zero-dimensional perovskite Cs4PbBr6 (R-3c), on the r2SCAN+rVV10 structure by G₀W₀@r2SCAN → computed band gap Eg 6.19 eV [expt.: optical gap = 3.94 eV (single crystal, 295 K, optical absorption)]